Simulation summary

(11$\bar{2}$0) ordered Sn$_{0.25}$Si$_{0.75}$C surface (space group R3m, no. 160), d$_{slab}$ = 6.4 Å by PBE -> calculated minimum direct band gap 0.681 eV
(0001) alpha-quartz silica surface (space group P3$_2$21, no. 154), d$_{slab}$ = 5.5 Å by r2SCAN -> calculated minimum direct band gap 4.317 eV; vs experiment: bulk SiO2 (P42/mnm): optical gap 8.75 eV (single crystal, 290 K, optical absorption threshold)